{"formula": "Mo3Hg", "sg": "Pm-3n", "xc": "hybrid DFT (HSE06)", "computed band gap [eV]": 0.00}
{"formula": "Ba3In2O6", "sg": "#139", "expt.": "volume 17.33 Å³/atom (diffraction)", "xc": "DFT (r2SCAN)", "volume [Å³/atom]": 17.4}
{"formula": "Pb2MgSe3", "sg": "#71", "case": "+3% biaxial strain parallel to (001)", "xc": "DFT (PBEsol)", "volume [Å³/atom]": 26.8}
{"formula": "Ag2SbInTe4", "sg": "#5", "xc": "DFT (PBEsol)", "remark": "doubtful: it relaxed to a cell whose proportions differ from the given one's by over 8%", "computed band gap [eV]": 0.36}
{"formula": "Ti4GaC3", "sg": "P63/mmc", "case": "+1% biaxial strain in the (0001) plane", "xc": "PET-OMAD-S (machine-learned potential)", "volume [Å³/atom]": 11.8}
{"formula": "YCuPb", "sg": "#194", "xc": "hybrid DFT (HSE06)", "volume [Å³/atom]": 22.8}
{"formula": "Fr4ZnP2", "sg": "#166", "xc": "PET-MAD-S 1.6 (machine-learned potential)", "bulk modulus [GPa]": 17}
{"formula": "CdGePBi", "sg": "#24", "xc": "TASK", "computed band gap [eV]": 0.00}
{"formula": "SrZrFe4Ge4", "sg": "C2/m", "xc": "SCAN", "density of states within about 0.2 eV of the Fermi level [states/eV per atom]": 0.502, "spin polarisation near the Fermi level [%]": -13.70, "largest spin moment on one atom [μB]": 2.444}
{"formula": "FeRhCu", "sg": "P4/nmm", "case": "on the lattice of FeRhPd", "xc": "SCAN+rVV10", "magnetic moment [μB/atom]": 1.07}
{"formula": "MgSc3Rh3Zn2", "sg": "Amm2", "xc": "DFT (PBEsol)", "volume [Å³/atom]": 16.9}
{"formula": "FeCd2SeTe2", "sg": "#12", "case": "lattice parameters set to FeGe2SeTe2 values", "xc": "DFT (PBEsol)", "remark": "doubtful: the cell's symmetry or starting geometry may have kept it from a lower structure", "mean distance to the nearest neighbour [Å]": 2.690, "mean distance from the Cd site to its 6 nearest neighbours [Å]": 2.875}
{"formula": "BaB2O3F2", "sg": "P31m", "case": "on the lattice of PbB2O3F2", "xc": "SCAN+rVV10", "hole mass (harmonic mean over directions) [m_e]": 1.863}
{"formula": "Nb2NiBi", "sg": "#11", "case": "-0.5% biaxial strain parallel to (010)", "xc": "hybrid DFT (HSE06)", "density of states within about 0.2 eV of the Fermi level [states/eV per atom]": 0.509, "energy relative to the unstrained cell [meV/atom]": 0.204, "mean in-plane stress, positive in tension [GPa]": -0.511}
{"formula": "SrCa2N2", "sg": "#164", "xc": "PET-MAD-S 1.6 (machine-learned potential)", "bulk modulus [GPa]": 67}
{"formula": "Be2HgZn2Te5", "sg": "I-4m2", "xc": "PET-MAD-S 1.6+D3(BJ) (machine-learned potential)", "volume [Å³/atom]": 26.8}